First-principles data

tetragonal ZrTiO$_4$ (space group No. 119) by DFT (LDA) -> calculated band gap 2.1 eV [expt.: ZrTiO4 (alloy, Pbcn): band gap = 3.65 eV (diffuse reflectance at room temperature)]
orthorhombic Cu$_2$SO$_4$ (space group No. 70), neutral oxygen vacancy, 28-atom supercell, referenced to the pure elements by MACE-MPA-0+D3(BJ) (machine-learned potential) -> formation energy 2.9 eV
trigonal Cu$_2$Sb$_2$Se$_5$ (space group No. 164), isolated sheet, 2-layer slab by PBEsol+D3(BJ) -> work function 4.7 eV
chalcopyrite MgSiAs$_2$ by r²SCAN+D3(BJ) (remark: doubtful: it includes the strain energy of another functional's geometry) -> formation energy -0.4 eV per atom
Ga3AlAs2P2 (space group P1), Pb substituting for Ga (site 3 of 3), 1 in 12 by DFT-r2SCAN -> substitution energy 2.2 eV
tetragonal ScMo$_2$Ga$_4$ (space group No. 139) by MACE-MPA-0 (machine-learned potential) -> shear modulus (Hill average) 59.13 GPa, Young's modulus (Hill average) 155.7 GPa, elastic constant C11 197.5 GPa, elastic constant C12 121.3 GPa, elastic constant C13 87.90 GPa, elastic constant C33 287.5 GPa
rhombohedral MgCdSe$_2$ (space group No. 160), (11$\bar{2}$0) face, d$_{slab}$ = 10.8 Å by HSE06@PBE -> electron affinity 3.8 eV
hexagonal LuAl$_3$ (space group No. 194) by DFT-PBEsol -> formation energy -0.4 eV per atom
CsCl-type TlI (space group Pm-3m) by SCAN -> calculated smallest direct gap 2.413 eV [expt.: TlI (Cmcm): band gap = 2.79 eV]
orthorhombic PdNi$_3$ (space group No. 59), (100) face, d$_{slab}$ = 8.3 Å by DFT (LDA) -> work function 5.4 eV
orthorhombic GaAl$_3$PSb$_3$ (space group No. 38) by PET-MAD-S 1.6 (machine-learned potential) -> volume 27 Å³ per atom
tetragonal Ni$_2$B (space group No. 140), (101) face, d$_{slab}$ = 4.8 Å by DFT-PBEsol -> work function 5.1 eV